With DFT-r2SCAN, we obtain for CuSnSb in F-43m, #216 a volume per atom of 23.1 Å³ per atom. In the lab, CaCuGe2O6 (P21/c) shows a volume of 11.74 Å³/atom (250 K, diffraction). With r2SCAN+U, we obtain for CaCuGe2O6 in P21/c, #14 a volume per atom of 11.8 Å³ per atom. With r2SCAN+U+rVV10, we obtain for KSrMnI5 in C2/c, #15 a volume per atom of 45.0 Å³ per atom. With DFT-r2SCAN, we obtain for ScMgRhZn in F-43m, #216 a volume per atom of 16.5 Å³ per atom. Calculations on InMoO4 in C2/c, #15 with r2SCAN+U yield a volume per atom of 11.5 Å³ per atom. With DFT-r2SCAN, we obtain for LaYIr4Si4 in P4/mmm a volume per atom of 17.0 Å³ per atom. Calculations on Ca2RhPuO6 in P21/c, #14 with r2SCAN+U yield a volume per atom of 12.7 Å³ per atom. Calculations on KNaIn2Br4 in P2/m, #10 with r2SCAN+rVV10 yield a volume per atom of 33.0 Å³ per atom. Calculations on La3YSe4 in Cmmm, #65 with r2SCAN+rVV10 yield a volume per atom of 27.0 Å³ per atom. Calculations on K3Sr2SbO6 in C2/m with DFT-r2SCAN yield a volume per atom of 16.6 Å³ per atom. With DFT-r2SCAN, we obtain for Ca2Pt2Zn3Ga in Cm, #8 a volume per atom of 19.1 Å³ per atom. Experimentally, CdH10C8O12 (P-1) has a volume of 9.99 Å³/atom (291 K, diffraction). With r2SCAN+rVV10, we obtain for CdH10C8O12 in P-1, #2 a volume per atom of 9.4 Å³ per atom. Calculations on Sr2Cu(PO4)2 in C2/m, #12 with DFT-r2SCAN yield a volume per atom of 14.2 Å³ per atom. Calculations on PbNi6Mn2Te3O18 in P63/m with r2SCAN+U yield a volume per atom of 11.0 Å³ per atom. With DFT-r2SCAN, we obtain for Sr3MoO6 in P21/c, #14 a volume per atom of 14.7 Å³ per atom. Calculations on GaSnBrCl4 in C2/m, #12 with r2SCAN+rVV10 yield a volume per atom of 32.6 Å³ per atom. With r2SCAN+rVV10, we obtain for C12H8Cl2CuN4 in P21/c a volume per atom of 11.4 Å³ per atom. With DFT-r2SCAN, we obtain for SrPtAl11 in C2/m a volume per atom of 17.6 Å³ per atom. With DFT-r2SCAN, we obtain for Pd2CuAu2 in C2/m, #12 a volume per atom of 15.3 Å³ per atom. With DFT-r2SCAN, we obtain for MnFePt3 in C2/c, #15 a volume per atom of 14.6 Å³ per atom. With DFT-r2SCAN, we obtain for Ca2LaNi6Zn9 in P6/mmm a volume per atom of 15.6 Å³ per atom. Calculations on Er2SiAt2 in P-3m1, #164 with r2SCAN+rVV10 yield a volume per atom of 32.8 Å³ per atom. Calculations on PbMnIrO6 in P-31c, #163 with r2SCAN+U yield a volume per atom of 13.1 Å³ per atom. Calculations on Mn2Au8Ga in C2/m, #12 with DFT-r2SCAN yield a volume per atom of 17.0 Å³ per atom. With r2SCAN+U, we obtain for Rb3AgNi2F9 in C2/m, #12 a volume per atom of 14.5 Å³ per atom. Calculations on Pt2AgIn2 in P4/mbm, #127 with DFT-r2SCAN yield a volume per atom of 18.5 Å³ per atom. With r2SCAN+rVV10, we obtain for Cs2AsH in Cmcm, #63 a volume per atom of 40.0 Å³ per atom. With r2SCAN+rVV10, we obtain for C26H22O10 in P-1, #2 a volume per atom of 9.6 Å³ per atom. Calculations on Ca2MnN2 in C2/m, #12 with DFT-r2SCAN yield a volume per atom of 15.6 Å³ per atom. With DFT-r2SCAN, we obtain for NaP7 in I41/acd, #142 a volume per atom of 23.9 Å³ per atom. Calculations on PbFePa2O8 in I-4 with DFT-r2SCAN yield a volume per atom of 13.0 Å³ per atom. With DFT-r2SCAN, we obtain for Ca3Mg2In3 in Immm, #71 a volume per atom of 26.4 Å³ per atom.